When LaNbO4 (monoclinic fergusonite, C2/c) is measured, the band gap is 4.35 eV (powder, UV-vis diffuse reflectance). DFT (PBEsol) gives scheelite lanthanum niobate a calculated band gap of 4.14 eV.
In the lab, Zr2CS (P63/mmc) shows a band gap of 0 eV (211 MAX phase, hexagonal, metallic, no gap). r2SCAN meta-GGA gives zirconium carbosulfide MAX phase a calculated band gap of 0.00 eV.
HSE06 hybrid DFT predicts that the (112̄0) face of trigonal YSc₂S₃ (P3̄m1, #164) (3.7 Å thick film) has a calculated band gap of 0.00 eV.
HSE06 hybrid DFT predicts that a slab cut parallel to the (100) plane of PtTe₅ (~10 Å thick) has a calculated band gap of 0.00 eV.
MS-B86bl predicts that the (100) face of monoclinic ordered Sc₂S₀.₅Te₂.₅ (C2/m, #12) (8.4 Å thick film) has a calculated band gap of 0.00 eV.
WC predicts that CaCu2GeSe4 (I-42m) has a calculated band gap of 0.53 eV.
HSE06 hybrid DFT predicts that the (100) surface of TaRuRhGa (I-4m2) (10.3 Å film) has a calculated band gap of 0.00 eV.
r2SCAN meta-GGA gives the (100) surface of Fe8Co2Si (C2/m) (13.7 Å film) a calculated band gap of 0.00 eV.
PBEsol+D3(BJ) gives orthorhombic Ca₂SiSe₄ (Cmmm, #65) (remark: doubtful: so small a gap may close between the k-points) a calculated band gap of 0.03 eV.
DFT-LDA gives trigonal Ba₂Rh (P3̄m1, #164) a calculated band gap of 0.00 eV.
HLE17 predicts that the (110) face of tetragonal NaCuC₂ (P4/mmm, #123) (10.5 Å thick film) has a calculated band gap of 2.54 eV.
r2SCAN meta-GGA gives the (110) face of cubic LiPF₆ (lithium hexafluorophosphate) (Fm3̄m, #225) (12.9 Å thick film) a calculated band gap of 8.17 eV.
DFT-LDA predicts that the (100) face of tetragonal TiV₃ (P4/nmm, #129) (4.5 Å thick film) has a calculated band gap of 0.00 eV.
DFT (PBEsol) predicts that orthorhombic TeSeO₄ (Ima2, #46) has a calculated band gap of 2.78 eV.
HISS predicts that monoclinic ZrSn₂S₅Se (Cm, #8) has a calculated band gap of 1.64 eV.
r2SCAN+SOC predicts that the (110) surface of Y3Ag2In (P4/mmm) (10.2 Å film) has a calculated band gap of 0.00 eV.